Simulation summary

Calculations on chalcopyrite ZnGeP2 [I-42d] with PET-OMAD-S (machine-learned potential) yield a Voigt–Reuss–Hill shear modulus of 47.01 GPa, a Hill-averaged Young's modulus of 118.0 GPa, a single-crystal elastic constant C11 of 122.7 GPa, a single-crystal elastic constant C12 of 60.35 GPa, a single-crystal elastic constant C13 of 58.39 GPa and a single-crystal elastic constant C33 of 122.6 GPa.
With PET-OMat-S (machine-learned potential), we obtain for SnSb [Fm-3m] (at the lattice parameters of SnAs) a Voigt–Reuss–Hill shear modulus of 33.71 GPa, a Hill-averaged Young's modulus of 92.58 GPa, a single-crystal elastic constant C11 of 266.3 GPa, a single-crystal elastic constant C12 of 49.50 GPa, a single-crystal elastic constant C44 of 11.13 GPa and a Poisson's ratio from the Hill-averaged bulk and shear moduli of 0.373.
Calculations on Cs3Bi [Fm-3m] with DFT (PBEsol) yield a Voigt–Reuss–Hill shear modulus of 5.04 GPa, a Hill-averaged Young's modulus of 13.02 GPa, a single-crystal elastic constant C11 of 12.63 GPa, a single-crystal elastic constant C12 of 9.36 GPa and a single-crystal elastic constant C44 of 10.21 GPa.
Calculations on ordered ScAs0.5P0.5 [P4/mmm] with DFT (LDA) yield a Voigt–Reuss–Hill shear modulus of 64.33 GPa, a Hill-averaged Young's modulus of 160.0 GPa, a largest normal-mode wavenumber at the simulation cell's Brillouin-zone center of 305.1 cm^-1, a formation energy referenced to the Fm-3m phases of ScAs and ScP of 11.20 meV atom⁻¹, a Poisson's ratio from the Hill-averaged bulk and shear moduli of 0.244 and a longitudinal acoustic velocity (polycrystalline average) of 6.574 km s⁻¹.
With PET-MAD-S 1.6 (machine-learned potential), we obtain for ZrWN [P4/nmm] a Voigt–Reuss–Hill shear modulus of 70.99 GPa, a Hill-averaged Young's modulus of 187.9 GPa, a single-crystal elastic constant C11 of 293.3 GPa, a single-crystal elastic constant C12 of 195.6 GPa, a single-crystal elastic constant C13 of 109.2 GPa and a single-crystal elastic constant C33 of 229.6 GPa.
With PET-OMAD-S (machine-learned potential), we obtain for zincblende InSb [F-43m] a Voigt–Reuss–Hill shear modulus of 23.43 GPa, a Hill-averaged Young's modulus of 60.56 GPa, a single-crystal elastic constant C11 of 69.50 GPa, a single-crystal elastic constant C12 of 38.18 GPa, a single-crystal elastic constant C44 of 30.70 GPa and a Poisson's ratio from the Hill-averaged bulk and shear moduli of 0.292. As measured, it has a shear modulus of 24.2 GPa (zincblende, isotropic polycrystal average), a Young's modulus of 61.9 GPa (zincblende, isotropic polycrystal average), a C11 of 67.2 GPa (single crystal, 298 K, adiabatic), a C12 of 36.7 GPa (single crystal, 298 K, adiabatic), a C44 of 30.2 GPa (cubic, single crystal, 298 K) and a Poisson's ratio of 0.298 (isotropic average of measured elastic constants).
Calculations on In2AlP2As [P3m1] with MACE-MPA-0 (machine-learned potential) yield a Voigt–Reuss–Hill shear modulus of 27.95 GPa, a Hill-averaged Young's modulus of 73.74 GPa, a single-crystal elastic constant C11 of 116.7 GPa, a single-crystal elastic constant C12 of 49.82 GPa, a single-crystal elastic constant C13 of 38.44 GPa and a single-crystal elastic constant C33 of 125.4 GPa.
With PET-OMAD-S (machine-learned potential), we obtain for delafossite CuGaO2 [R-3m] (at 10 GPa) a Voigt–Reuss–Hill shear modulus of 52.87 GPa, a Hill-averaged Young's modulus of 146.1 GPa, a single-crystal elastic constant C11 of 286.2 GPa, a single-crystal elastic constant C12 of 118.5 GPa, a single-crystal elastic constant C13 of 139.3 GPa and a single-crystal elastic constant C33 of 589.8 GPa.
With DFT (PBE), we obtain for Y2ZnCu [Fm-3m] a Voigt–Reuss–Hill shear modulus of 32.02 GPa, a Hill-averaged Young's modulus of 82.71 GPa, a largest normal-mode wavenumber at the simulation cell's Brillouin-zone center of 155.6 cm^-1, a Poisson's ratio from the Hill-averaged bulk and shear moduli of 0.292, a longitudinal acoustic velocity (polycrystalline average) of 4.331 km s⁻¹ and a shear sound speed (polycrystalline) of 2.349 km s⁻¹.
With DFT (LDA), we obtain for rocksalt BaSe a Voigt–Reuss–Hill shear modulus of 24.32 GPa, a Hill-averaged Young's modulus of 61.73 GPa, a single-crystal elastic constant C11 of 105.2 GPa, a single-crystal elastic constant C12 of 14.17 GPa, a single-crystal elastic constant C44 of 15.54 GPa and a Poisson's ratio from the Hill-averaged bulk and shear moduli of 0.269.
Calculations on fluorite-type HgF2 with DFT (PBEsol) yield a Voigt–Reuss–Hill shear modulus of 13.86 GPa, a Hill-averaged Young's modulus of 39.77 GPa, a single-crystal elastic constant C11 of 151.7 GPa, a single-crystal elastic constant C12 of 76.69 GPa and a single-crystal elastic constant C44 of 6.04 GPa.
Calculations on SnGe4C [I-4m2] with PET-OMAD-S (machine-learned potential) yield a Voigt–Reuss–Hill shear modulus of 31.51 GPa, a Hill-averaged Young's modulus of 83.39 GPa, a single-crystal elastic constant C11 of 118.3 GPa, a single-crystal elastic constant C12 of 55.91 GPa, a single-crystal elastic constant C13 of 60.30 GPa and a single-crystal elastic constant C33 of 118.5 GPa.
Calculations on zincblende CdSe with PET-OMAD-S (machine-learned potential) yield a Voigt–Reuss–Hill shear modulus of 14.54 GPa, a Hill-averaged Young's modulus of 39.85 GPa, a single-crystal elastic constant C11 of 62.04 GPa, a single-crystal elastic constant C12 of 45.65 GPa, a single-crystal elastic constant C44 of 21.35 GPa and a Poisson's ratio from the Hill-averaged bulk and shear moduli of 0.370. When CdSe (F-43m) is measured, the Young's modulus is 53 GPa (film, on GaSb (211)B substrate, nanoindentation). When CdSe (P63mc) is measured, the shear modulus is 15.29 GPa (polycrystal, 295 K, from pulse-echo speeds of sound) and the Poisson's ratio is 0.37.
Calculations on VB2 [P6/mmm] (at the lattice parameters of TaB2) with PET-OMat-S (machine-learned potential) yield a Voigt–Reuss–Hill shear modulus of 137.6 GPa, a Hill-averaged Young's modulus of 304.2 GPa, a single-crystal elastic constant C11 of 427.4 GPa, a single-crystal elastic constant C12 of 35.64 GPa, a single-crystal elastic constant C13 of 28.50 GPa and a single-crystal elastic constant C33 of 194.9 GPa. Experiment gives unstrained VB2 (P6/mmm) a Young's modulus of 510 GPa.
With PET-OMAD-S (machine-learned potential), we obtain for In2AlAs3 [Imm2] a Voigt–Reuss–Hill shear modulus of 27.06 GPa, a Hill-averaged Young's modulus of 70.15 GPa, a Poisson's ratio from the Hill-averaged bulk and shear moduli of 0.296, an empirically predicted hardness HV of 4.087 GPa, a longitudinal acoustic velocity (polycrystalline average) of 4.294 km s⁻¹ and a shear sound speed (polycrystalline) of 2.312 km s⁻¹.
Calculations on sphalerite-type CdTe ((001)-plane biaxial strain: -2%) with DFT (PBEsol) yield a Voigt–Reuss–Hill shear modulus of 13.69 GPa, a Hill-averaged Young's modulus of 37.20 GPa, a strain energy per atom of 3.775 meV atom⁻¹, an average in-plane normal stress (+ tensile, − compressive) of -0.854 GPa and a Poisson's ratio from the Hill-averaged bulk and shear moduli of 0.359. Experimentally, unstrained CdTe (F-43m) has a shear modulus of 13.9 GPa (polycrystal) and a Poisson's ratio of 0.4. Experimentally, unstrained CdTe (zincblende, F-43m) has a Young's modulus of 37 GPa.
Calculations on RhNiAg2 [P4/mmm] with MACE-MPA-0 (machine-learned potential) yield a Voigt–Reuss–Hill shear modulus of 47.12 GPa, a Hill-averaged Young's modulus of 125.2 GPa, a single-crystal elastic constant C11 of 207.8 GPa, a single-crystal elastic constant C12 of 65.17 GPa, a single-crystal elastic constant C13 of 100.7 GPa and a single-crystal elastic constant C33 of 153.2 GPa.
With DFT (PBEsol), we obtain for beta-Li3Sb (-1.6% [110] uniaxial strain) a Voigt–Reuss–Hill shear modulus of 28.42 GPa, a Hill-averaged Young's modulus of 67.07 GPa, a strain energy per atom of 0.842 meV atom⁻¹, a σ (uniaxial, tension positive) of -0.999 GPa and a Poisson's ratio from the Hill-averaged bulk and shear moduli of 0.180.
With PET-OMAD-S (machine-learned potential), we obtain for ordered Sn0.375Si0.625 [P-43m] a Voigt–Reuss–Hill shear modulus of 31.07 GPa, a Hill-averaged Young's modulus of 80.25 GPa, a largest normal-mode wavenumber at the simulation cell's Brillouin-zone center of 418.1 cm^-1, a ΔE_mix vs. Fd-3m Sn and Fd-3m Si of 131.4 meV atom⁻¹, a Poisson's ratio from the Hill-averaged bulk and shear moduli of 0.291 and an empirically predicted hardness HV of 4.692 GPa.
With DFT (PBEsol), we obtain for tetragonal PbTiO3 (under 5 GPa) a Voigt–Reuss–Hill shear modulus of 72.78 GPa, a Hill-averaged Young's modulus of 188.2 GPa, a single-crystal elastic constant C11 of 315.1 GPa, a single-crystal elastic constant C12 of 127.6 GPa and a single-crystal elastic constant C13 of 106.8 GPa. Experimentally, PbTiO3 (P4mm) at ambient pressure has a Young's modulus of 81 GPa (298 K) and a C12 of 101 GPa (single crystal, Brillouin scattering). Experimentally, PbTiO3 (tetragonal, P4mm) at ambient pressure has a C11 of 237 GPa and a C13 of 70 GPa.
With PET-OMat-S (machine-learned potential), we obtain for InTiAlP3 [P3m1] a Voigt–Reuss–Hill shear modulus of 22.80 GPa, a Hill-averaged Young's modulus of 61.68 GPa, a single-crystal elastic constant C11 of 108.6 GPa, a single-crystal elastic constant C12 of 50.01 GPa, a single-crystal elastic constant C13 of 49.81 GPa and a single-crystal elastic constant C33 of 111.9 GPa.
Calculations on KBrO3 [R3m] with DFT (PBEsol) yield a Voigt–Reuss–Hill shear modulus of 14.54 GPa, a Hill-averaged Young's modulus of 35.46 GPa, a single-crystal elastic constant C11 of 48.42 GPa, a single-crystal elastic constant C12 of 14.18 GPa and a single-crystal elastic constant C13 of 13.31 GPa.
With PET-OMAD-S (machine-learned potential), we obtain for rocksalt MgSe [Fm-3m] a Voigt–Reuss–Hill shear modulus of 42.32 GPa, a Hill-averaged Young's modulus of 103.8 GPa, a single-crystal elastic constant C11 of 124.7 GPa, a single-crystal elastic constant C12 of 32.38 GPa, a single-crystal elastic constant C44 of 39.93 GPa and a Poisson's ratio from the Hill-averaged bulk and shear moduli of 0.226.
Calculations on Al3N2P [P3m1] with PET-OMAD-S (machine-learned potential) yield a Voigt–Reuss–Hill shear modulus of 69.54 GPa, a Hill-averaged Young's modulus of 178.1 GPa, a single-crystal elastic constant C11 of 222.7 GPa, a single-crystal elastic constant C12 of 86.59 GPa, a single-crystal elastic constant C13 of 73.23 GPa and a single-crystal elastic constant C33 of 317.4 GPa.